| Formula | Symmetry | Case | experimental value | Method | Remark | Result |
|---|---|---|---|---|---|---|
| Al2AsSb | Pmc21 | - | - | DFT-PBEsol | - | cell length a 4.174 Å; lattice parameter b 7.221 Å; c-axis length 6.859 Å |
| Cs2ZrSe3 | Cmcm | neutral O interstitial, 24-atom cell, from the pure elements | - | DFT-HSE06 | - | ΔEf -1.13 eV |
| Cd5Sn3Se8 | R-3m | neutral Sn-on-Cd antisite (site 2 of 3), 32-atom cell | - | DFT-PBEsol | - | density of states within about 0.4 eV of the Fermi energy 0.165 states/eV per atom |
| Ba2BiSbO6 | #148 | Zn_Bi defect, 1 in 4 | - | HSEsol | - | computed widest DOS gap near the Fermi level EF 2.425 eV; computed ε(lowest unoccupied) − ε(highest occupied) 0.000 eV |
| Sc-Zr-Al compound Sc2ZrAl6 | #191 | Ta_Zr defect, 1 in 6 | - | DFT-r2SCAN | - | density of states within about 0.4 eV of the Fermi energy 0.360 states/eV per atom |
| CeRh2B2C | I4/mmm | (100) surface, 7.6 Å film | - | DFT-PBEsol | - | surface formation energy 2.24 J m-2 |
| Ca-Fe-Al compound CaFe4Al8 | #12 | - | CaFe4Al8 (I4/mmm): ordered moment 0.714 μB (for Fe, 4 K, neutron powder diffraction) | DFT-PBEsol | - | density of states within about 0.4 eV of the Fermi energy 0.616 states/eV per atom; spin polarization ratio near the Fermi energy -24.76 %; largest on-site spin moment 1.433 μ_B |
| Zr-Ru-Pd compound Zr4RuPd | #123 | V_Pd^0 defect, 24-atom cell, from the pure elements | - | PET-MAD-S 1.6 (machine-learned potential) | - | ΔEf 2.19 eV |
| Bi2O2S | Pnnm | (100) surface, 5.7 Å film | - | DFT (LDA) | - | ionization potential (IP) 5.46 eV |
| Sr2O5I | #5 | - | - | SevenNet-0 (machine-learned potential) | - | polycrystalline shear modulus in the Voigt-Reuss-Hill approximation 22.34 GPa; E_VRH 59.49 GPa; isotropic Poisson ratio (VRH) 0.332; polycrystalline longitudinal elastic wave velocity vl 4.584 km s⁻¹; transverse elastic wave velocity in the polycrystal 2.301 km s⁻¹; Debye temperature from elastic constants 288.9 K |
| Ir3Pt | P4/mmm | (110) surface, 5.8 Å film | - | DFT-HSE06 | - | computed bandgap energy 0.00 eV |
| Ba2CdB2O6(100) slab | #12 | 8.5 Å film | - | mBEEF | - | computed bandgap energy 3.13 eV |
| Hf4GaSnN2 (hafnium gallium tin nitride) | #187 | - | - | DFT-HSE06 | doubtful: it includes the strain energy of another functional's geometry | formation energy per atom -1.11 eV per atom |
| LiBa2Fe2N3 (lithium barium iron nitride) | #15 | C_N defect (6-fold site), 1 in 12 | - | DFT-HSE06 | - | cell spin magnetic moment 1 μ_B; largest on-site spin moment 2.769 μ_B |
| AgAlS2 (silver aluminum sulfide) | #156 | Co_Ag defect, 25% Co | - | MVS | - | cell spin magnetic moment 1.998 μ_B; largest on-site spin moment 1.956 μ_B |
| Ti-V-Mo compound Ti2VMo2 | #166 | (0001) face, 18.0 Å film | - | GAM | - | density of states within about 0.2 eV of the Fermi energy 1.286 states/eV per atom |
| Ti-V-Al compound TiVAl2 | #139 | (100) face, 7.7 Å film | - | DFT-HSE06 | - | density of states within about 0.2 eV of the Fermi energy 0.536 states/eV per atom |
| delta-WN | #187 | Re_W defect, 1 in 18 | - | r²SCAN-L | - | density of states within about 0.4 eV of the Fermi energy 0.433 states/eV per atom |
| Ca-Zn compound CaZn | #63 | C_i^0 defect, 24-atom cell | - | DFT-r2SCAN | - | density of states within about 0.4 eV of the Fermi energy 0.645 states/eV per atom |
| HgPbO3 (mercury lead oxide) | #148 | (11-20) face, 8.7 Å film | - | SCAN | - | electron affinity (EA) 6.47 eV |
| TlAsSe3 | #4 | V_Se^0 defect (site 2 of 3), 40-atom cell, from the pure elements | - | DFT-PBEsol | - | ΔEf 0.33 eV |
| BaYNO(100) slab | #29 | 7.1 Å film | - | DFT-r2SCAN | - | electron affinity (EA) 1.27 eV |
| YMn2Al2C (yttrium manganese aluminum carbide) | #123 | V_Al^0 defect, 24-atom cell | - | SCAN+rVV10 | - | density of states within about 0.4 eV of the Fermi energy 0.485 states/eV per atom; spin polarization ratio near the Fermi energy -18.07 %; cell spin magnetic moment 12.29 μ_B; largest on-site spin moment 2.157 μ_B |
| InGa4As4Sb(100) slab | #44 | 4.1 Å film | - | DFT-HSE06 | - | surface formation energy 0.47 J m-2 |
| Pb3Sn2Se4Te | R3m | (11-20) surface, 8.6 Å film | - | DFT (LDA) | - | electron affinity (EA) 3.97 eV |
| Nb-Ru compound Nb3Ru | #225 | Hf_Nb defect (next to 8 Nb), 1 in 24 | - | DFT-HSE06 | - | density of states within about 0.4 eV of the Fermi energy 0.524 states/eV per atom |
| Cd3SeTe2 | Cc | (010) surface, 20.2 Å film | - | SOGGA | - | electron affinity (EA) 4.36 eV |
| Au6CuAl2 | Fmmm | - | - | DFT-PBEsol | - | density of states within about 0.2 eV of the Fermi energy 0.285 states/eV per atom; polycrystalline shear modulus in the Voigt-Reuss-Hill approximation 27.62 GPa; E_VRH 78.27 GPa; isotropic Poisson ratio (VRH) 0.417; polycrystalline longitudinal elastic wave velocity vl 3.577 km s⁻¹; transverse elastic wave velocity in the polycrystal 1.350 km s⁻¹ |
| Ti-Pt-Cu-Al compound TiPtCuAl | #216 | (110) face, 4.3 Å film | - | optB88-vdW | - | density of states within about 0.2 eV of the Fermi energy 0.888 states/eV per atom |
| Fe-Pd-Pt-Ni compound Fe3PdPtNi2 | #2 | - | - | MACE-MPA-0 (machine-learned potential) | - | cell volume per atom 13.0 A^3/atom |
| La5TaNbO12 (lanthanum tantalum niobium oxide) | #5 | - | - | MACE-MPA-0 (machine-learned potential) | - | bulk modulus 129 GPa |
| La-Pd-Rh-Hg compound LaPdRh3Hg | #160 | - | - | DFT-r2SCAN | - | formation energy per atom -0.37 eV per atom |